DFT results

At the GGA-PBEsol level, ordered Rb3OCl0.5Br0.5 (Cmmm) shows a Debye temperature (elastic) of 169.4 K.

At the r2SCAN+D3(BJ) level, C4H9NO4Se (Pc) (at 1.5 GPa) shows a harmonic average of the effective mass of holes over crystal directions of 1.785 mₑ.

At the GGA-PBEsol level, Au3Ca2In2Pd (P3m1) (at 2 GPa) shows a volume of 20.7 Å³/atom.

At the rVV10 level, ordered SnSe1.5Te0.5 (R3m) shows a formation energy from the elements of -0.11 eV atom⁻¹.

When unstrained ZnS (4H, P63mc) is measured, the band gap is 3.85 eV. According to HSE, 4H-ZnS (P63mc) (+0.5% biaxial strain in the (11-20) plane) has a calculated lowest direct bandgap of 3.309 eV, a median of the energy distribution of optical transitions of 7.665 eV and a mean in-plane normal stress in the tension-positive convention of 0.643 GPa.

At the DFT-LDA level, Ir2MnSn4 (R-3m) (remark: not the ground state) shows a DOS within ~0.2 eV of EF of 0.791 states/eV per atom, a degree of spin polarisation around EF of -35.20 % and a largest on-site spin moment of 2.975 μ_B.

According to PBEsol+SOC, FeGaIrNi (F-43m) has a magnetic moment per atom of 0.88 μB per atom.

According to GGA-PBEsol, CoPt2Pd2 (I4/mmm) (at 10 GPa) has a magnetic moment per atom of 0.58 μB per atom.

At the r²SCAN level, W2Ru3Ni (Cm) (-2.4% biaxial strain in the (100) plane) shows a volume of 13.7 Å³/atom.

At the WC level, AlFeGa (I4mm) shows a formation energy from the elements of -0.25 eV atom⁻¹.

According to GLLB-SC, CdPb3SeTe3 (Cm) (+3% biaxial strain in the (001) plane) (remark: doubtful) has an electron band mass of 0.21 mₑ.

According to HLE17, Hf2RuNiBi2 (I-42d) has a calculated electronic band gap of 0.24 eV.

At the GGA-PBEsol level, O6TeW (P2/m) shows a ΔE vs. Cmmm order of 8.250 meV per atom.

According to PET-OMAD-S+D3(BJ) (machine-learned potential), ordered Hf0.75Zr0.25S1.25Se0.75 (P3m1) has a formation energy from the elements of -1.56 eV atom⁻¹.

At the r²SCAN level, Cr2O8SrV2 (P1) shows a magnetic moment per atom of 0.61 μB per atom.

At the GGA-PBEsol level, Cr2GaN (R3m) (no spin) shows a DOS within ~0.4 eV of EF of 1.069 states/eV per atom and an E − E(FM start) of 2.66 meV per Cr atom.

At the GGA-PBEsol level, CN3Ru3Ti (P3m1) shows a DOS within ~0.2 eV of EF of 0.738 states/eV per atom.

At the SCAN level, Bi2OPb4 (I4/mmm) shows a DOS within ~0.2 eV of EF of 0.213 states/eV per atom.

Experimentally, HgS (F-43m) has a volume of 25.05 Å³/atom (diffraction). According to vdW-DF3-opt1, beta-HgS has a volume of 25.9 Å³/atom.

According to AM05, GeSc2Ti (Cmcm) (on the lattice of TiNb2Ge) has a DOS within ~0.2 eV of EF of 1.326 states/eV per atom, a degree of spin polarisation around EF of -6.13 % and a largest on-site spin moment of 0.944 μ_B.

As measured, CdSe (F-43m) has a band gap of 1.7 eV (zincblende, 300 K). At the evGW0@r2SCAN level, zinc-blende CdSe (F-43m) shows a calculated electronic band gap of 1.64 eV.

At the r2SCAN0 level, ordered Mg0.25Hg0.75Te (P-43m) shows a volume of 34.3 Å³/atom.

At the r²SCAN level, Sn4HgSe5 (I4/mmm) shows a density ρ of 6.708 g/cm³, an average nearest-neighbor distance ⟨dNN⟩ of 2.933 Å, a lattice parameter a of 4.185 Å, a lattice parameter c of 30.25 Å and a mean Sn-site bond distance (CN = 6) of 2.975 Å.

According to DFT-LDA, C10H24Cu2N4O8 (P-1) (at 4 GPa) (remark: not the ground state; doubtful: the gap is so narrow that the bands may be inverted) has an electron band mass of 2.69 mₑ.